Calculated properties

Zr$_{3}$Ir$_{2}$RhGa$_{3}$ [No. 189] was studied in r2SCAN, where its computed bandgap energy equals 0.00 eV.
Experimentally, Cs2AgBiI2Br4 (alloy, Fm-3m) has a band gap of 2.2 eV (film, optical absorption). Within PBEsol, Cs2AgBiI2Br4 [I4/mmm] is found to have a computed bandgap energy of 0.81 eV.